Calculated properties

formula & space group & system & expt. & functional & calculated band-gap energy [eV] \\
\hline
InGa3P2As2 & P3m1 & at 4 GPa & - & RS-DDH & 1.4 \\
Mg2Hg5Te7 & R3m & - & - & r²SCAN+rVV10 & 0.0 \\
Pb2Ge3 & R3m & - & - & HSE06 & 0.0 \\
Li$_2$GeSe$_3$ & #44 & +2% biaxial strain in the (001) plane, other dimensions held & - & DD-RSH-CAM & 2.1 \\
AlTaO4 & C2/m & on the lattice of GaTaO4 & - & DSH & 7.3 \\
1T-TaSe$_2$ & #164 & +2% uniaxial strain along [1-100] & unstrained TaSe2 (P63/mmc): band gap 0 eV (a metal, no gap) & HSE06+D3(BJ) & 0.0 \\
gray tin (Sn) & - & +6.75% shear strain between [110] and [001] & unstrained Sn (Fd-3m): band gap 0 eV (at an unstated temperature) & optB88-vdW & 0.0 \\
ScGaAl2N4 & P3m1 & -1.5% uniaxial strain along [0001], other dimensions held & - & HSE06 & 4.2 \\
hexagonal Li$_3$P & - & at 6 GPa & - & HSE06@PBE & 1.1 \\
Ga$_3$AlTa$_4$B$_4$ & #8 & - & - & SCAN & 0.0 \\
chalcopyrite CdGeAs$_2$ & - & - & band gap 0.53 eV (chalcopyrite, 298 K) & HISS & 0.9 \\
GaIn$_4$N$_5$ & #160 & - & Ga0.2In0.8N (alloy, P63mc): band gap 0.98 eV (film, 10 K, photoluminescence) & HSE06 & 0.7 \\
Zn$_5$Se$_2$Te$_3$ & #119 & - & - & r²SCAN & 1.6 \\
GaHg$_2$CuTe$_2$S$_2$ & #1 & - & - & HSE06 & 0.7 \\
MgCdSSe & #156 & - & - & PBEsol+D3(BJ) & 1.3 \\
InSc$_2$S & #160 & - & - & HSE06 & 0.0 \\